Simulation summary

compound  symmetry  system  theory  volume [Å³ per atom]  measured
CaCd2As2  P-3m1  -  PBEsol+D3  22.9  volume 23.99 Å³/atom (diffraction)
La2Y2Si3  P-6m2  -  DFT (r2SCAN)  31.7  -
YSc2InN4  No. 119  -  PET-OMat-S (machine-learned potential)  12.8  -
CrB-type SrSi  Cmcm  +2.4% biaxial strain in the (100) plane  PET-OMAD-S (machine-learned potential)  27.6  unstrained SrSi (Cmcm): volume 27.64 Å³/atom (diffraction)
Ni3Sb  P63/mmc  +0.5% biaxial strain in the (0001) plane  PET-OMAD-S (machine-learned potential)  12.5  unstrained Ni3Sb (Pmmn): volume 13.02 Å³/atom (diffraction)
wurtzite cadmium selenide  -  -  Stillinger-Weber (force field)  27.7  volume 28.05 Å³/atom (diffraction)
Si5Ge3  P-43m  -  DFT (PBEsol)  20.9  -
TaRu  No. 123  +1% (110) biaxial strain  revTPSS  15.7  unstrained TaRu (P4/mmm): volume 15.79 Å³/atom (diffraction)
zirconium disulfide  No. 29  external pressure of 7.5 GPa  DFT (PBEsol)  18.0  -
RuCo2Ni2Si10  No. 107  external pressure of 12 GPa  PET-MAD-S 1.6 (machine-learned potential)  12.3  -
MnMoH  No. 156  -  DFT (PBEsol)  9.3  -
Hf2ZrTi2N5  Cm  +1.2% biaxial strain in the (010) plane  DFT (PBE)  11.2  -
LaMn4Ga8  I4/mmm  -  DFT (PBEsol)  15.4  -
MoNbS4  P-6m2  -  PBE+D3(BJ)  17.9  -
CsCl-type TiRu  -  -  MACE-MPA-0 (machine-learned potential)  14.6  volume 14.42 Å³/atom (diffraction)
SnPtSe4  No. 10  external pressure of 6 GPa  PBE+D3(BJ)  20.3  -
AlBNP  P3m1  at 5 GPa  PET-OMAD-S+D3(BJ) (machine-learned potential)  10.9  -
Ni2Al  No. 164  -  r2SCAN+rVV10  11.1  -
TaMoSe2Te2  No. 156  +2.4% (0001) biaxial strain  rev-vdW-DF2  24.6  -
SnGeSiSe6  No. 9  -  DFT (PBE)  29.9  -
SrPbF4  P4/nmm  -  vdW-DF-C09  15.7  -
CsKCrF6  F-43m  -  DFT (PBE)  19.7  -
Pb2NbZrO6  P4/mmm  -  DFT (r2SCAN)  13.9  -
BaFe2PSb  No. 107  -  DFT (PBE)  21.2  -
LiCl  P63mc  -  DFT (PBE)  21.7  LiCl (Fm-3m): volume 17.00 Å³/atom (diffraction)
HfPtGe2  No. 31  +2% (001) biaxial strain  DFT (r2SCAN)  18.2  -
CoPd  No. 166  -  PET-OMat-S (machine-learned potential)  13.4  -
CaZnPt3O8  No. 160  -  MACE-MPA-0 (machine-learned potential)  12.9  -
HfTiO4  C2/m  +2.4% biaxial strain in the (001) plane  MACE-MPA-0 (machine-learned potential)  13.3  -
CrMoCN  No. 187  external pressure of 4 GPa  PET-MAD-S 1.6 (machine-learned potential)  9.2  -
ZrTi2N3  No. 12  -2.4% (010) biaxial strain  DFT (PBEsol)  9.9  -
cobalt(II) fluoride  No. 136  +1.6% (001) biaxial strain  r2SCAN+rVV10  11.6  unstrained CoF2 (P42/mnm): volume 11.69 Å³/atom (diffraction)